- orthorhombic indium(III) sulfide (In2S3) (space group Pnma, no. 62): HSE06+D3(BJ) calculated direct gap Eg,dir 2.375 eV [expt.: In2S3 (β, I41/amd): smallest direct gap = 2.03 eV (300 K, optical)]
- tetragonal cadmium silicon phosphide (CdSiP2) (space group I-42d, no. 122): RS-DDH calculated direct gap Eg,dir 1.937 eV [expt.: smallest direct gap = 2.71 eV (300 K, reflectance spectra)]
- rhombohedral silver metaphosphate (AgPO3) (space group R-3, no. 148): DFT (PBEsol) calculated direct gap Eg,dir 1.168 eV
- dolomite CaMgC2O6 (space group R-3, no. 148): DD-r2SCANH calculated direct gap Eg,dir 10.30 eV
- orthorhombic Sc4N2Te3 (space group Pnma, no. 62), uniaxial strain ε = +3% along [100]: r2SCAN+rVV10 calculated direct gap Eg,dir 1.231 eV
- HgN6 (space group P21/c): HSE06+D3(BJ) calculated direct gap Eg,dir 3.710 eV
- orthorhombic Pb2TiSnO6 (space group Pmm2, no. 25), keeping the Ba2TiSnO6 lattice: B3LYP+SOC calculated direct gap Eg,dir 3.638 eV
- orthorhombic C2N2Se3 (space group Pnma, no. 62), under 1 GPa: DD-r2SCANH calculated direct gap Eg,dir 3.735 eV
- orthorhombic SrAsP (space group Pna21, no. 33): r2SCAN meta-GGA calculated direct gap Eg,dir 1.442 eV
- orthorhombic Ag2TiS3 (space group Cmc21, no. 36), keeping the Ag2GeS3 lattice: HSE06 hybrid DFT calculated direct gap Eg,dir 1.693 eV
- spinel ZnGa2O4 (space group Fd-3m), +1% biaxial strain in the (001) plane: M08-HX calculated direct gap Eg,dir 8.077 eV
- monoclinic WSSe (space group Cm, no. 8): GFN1-xTB (tight binding) (remark: doubtful: it relaxed to a cell whose proportions differ from the given one's by over 8%) calculated direct gap Eg,dir 2.023 eV [expt.: WSSe (alloy, P63/mmc): optical gap = 1.77 eV (1 layer, micro-photoluminescence peak)]
- monoclinic SnGeTe3 (space group P21/c, no. 14): rev-vdW-DF2 calculated direct gap Eg,dir 0.340 eV
- triclinic potassium hydrogen selenite (KHSeO3) (space group P-1, no. 2): HSEsol calculated direct gap Eg,dir 5.864 eV
- trigonal Sn2TeS6 (space group P-31m, no. 162): HSE06+D3(BJ) calculated direct gap Eg,dir 1.986 eV
- monoclinic C16H10HgN4S4 (space group C2, no. 5): HSE06+D3 calculated direct gap Eg,dir 3.608 eV
- trigonal ordered Hf0.5Ti1.5SiC3 (space group P3m1, no. 156), uniaxial strain ε = +2.4% along [11-20]: vdW-DF-cx calculated direct gap Eg,dir 0.806 eV
- triclinic C10ZnMn2O10 (space group P-1, no. 2): SCAN calculated direct gap Eg,dir 3.559 eV
- triclinic C8H20Cu2I2N4S4 (space group P-1, no. 2), under 0.5 GPa: HSE06+D3(BJ) calculated direct gap Eg,dir 3.201 eV
- monoclinic C8H4As2 (space group P21/c, no. 14), under 2 GPa: rVV10 calculated direct gap Eg,dir 0.991 eV
- trigonal Mo3Se4Te2 (space group P3m1, no. 156), under 1 GPa: optB86b-vdW calculated direct gap Eg,dir 0.841 eV
- trigonal W2MoS2Se2Te2 (space group P3m1, no. 156): HSE06+D3(BJ) calculated direct gap Eg,dir 0.478 eV, median optical transition energy 4.069 eV
- hexagonal ordered Si0.5Ge0.5 (space group P-6m2, no. 187), (10-10) in-plane biaxial strain of +1.5%: HSE06 hybrid DFT calculated direct gap Eg,dir 1.381 eV, energy difference ΔE with respect to the unstrained lattice 5.710 meV/atom, mean in-plane stress σ∥ (positive = tensile) 2.904 GPa
- K2NaTa3O9 (space group P-3m1), -2.4% biaxial strain in the (0001) plane, other dimensions held: HSE06 hybrid DFT calculated direct gap Eg,dir 3.938 eV, energy difference ΔE with respect to the unstrained lattice 24.47 meV/atom, mean in-plane stress σ∥ (positive = tensile) -13.32 GPa